Simulation summary

PBEsol+DMFT at 600 K gives CdI2-type TiCl2 (P-3m1) (double counting: following, kelvin: 600) a proportion of states on the magnetic ions at the poorer edge of the DMFT band gap, defined as 0 if the gap is absent or set by a broad band of 94 %.
r2SCAN+rVV10 predicts that Pb2Mg5Se7 (R-3m, #166) has a ΔE vs. competing phases of 40 meV/atom.
PBE predicts that Ti7Sb (Pm-3, #200) has an atomic volume of 18 Å3/atom.
PBE gives La3Os2Cu2Br2 (P3m1, #156) a mass density of 7.05 g cm⁻³, a ΔE vs. competing phases of 61 meV/atom, an E_coh per atom of 5.07 eV per atom and a density of states at the Fermi level of 0.94 per eV per atom.
r2SCAN+U predicts that AgMnF3 (Imma, #74) has an atomic volume of 14 Å3/atom.
HSE06+D3 predicts that BiSF (R3m, #160) has an atomic volume of 21 Å3/atom.
PBE predicts that TaNbS (P4/nmm) has a mass density of 9.71 g cm⁻³, a ΔE vs. competing phases of 16 meV/atom, an E_coh per atom of 6.72 eV per atom and a density of states at the Fermi level of 0.70 per eV per atom.
PBE gives Sr3SeCl4 (R-3m, #166) a calculated band-gap energy of 3.6 eV.
r2SCAN+U+rVV10 gives Fe5O3Cl9 (Amm2, #38) a largest local moment of 3.94 μ_B, a magnetisation μ0M of 0.00 T and a ferromagnetic stabilization energy relative to the lowest competing magnetic order of -52 meV per magnetic atom.
PBE predicts that MnCo3C (Pm-3m) has an atomic volume of 11 Å3/atom.
PBE predicts that NaPdF4 (P21/c) has a heat of formation of -1.8 eV per atom.
r2SCAN+rVV10 gives K3Bi (P6_3/m, #176) a heat of formation of -0.5 eV per atom. Experimentally, K3Bi (Na3Bi type, P63/mmc) has a formation enthalpy of -54.1 kcal/mol (298 K).
r2SCAN+U gives BaFe2PdO5 (Pmma) an atomic volume of 16 Å3/atom.
r2SCAN+rVV10 predicts that Ca2Ge2ICl5 (P-3m1, #164) has a magnetization M of 0.0 μB/atom.
r2SCAN+rVV10 gives Nd4Ge2SeS (I-4m2, #119) a heat of formation of -1.7 eV per atom.
r2SCAN predicts that Li3Pt2Cu3Au4 (P4/mmm, #123) has a heat of formation of -0.4 eV per atom.
the free ion's multiplets gives Li2EuSiO4 (I-42m, #121) a theoretical free-ion effective moment per f ion at 300 K of 7.9 μ_B.
HSE06 predicts that KBa3CuO4 (I4mm, #107) has a calculated lowest direct bandgap of 3.59 eV.
G0W0 with spin-orbit coupling gives NaBi3O4Cl2 (Amm2, #38) a calculated band-gap energy of 3.6 eV. Experiment gives NaBi3O4Cl2 (alloy, I4/mmm) a band gap of 3.04 eV (UV-vis diffuse reflectance).
PBE predicts that Mn2Pt3 (I4/mmm, #139) has a magnetization M of 0.0 μB/atom.
PBEsol+DMFT at 600 K gives Mn2O(SO4) (I4_1/amd, #141) (double counting: following, kelvin: 600) a proportion of states on the magnetic ions at the poorer edge of the DMFT band gap, defined as 0 if the gap is absent or set by a broad band of 0.0 %.
PBE gives ottemannite (Sn2S3) a calculated lowest direct bandgap of 0.90 eV.
HSE06 predicts that TeI6 (P2_1/m, #11) has a calculated lowest direct bandgap of 1.51 eV.
r2SCAN+D4 predicts that ZrNb2Br6 (P-1, #2) (treated as non-magnetic) has an atomic volume of 27 Å3/atom.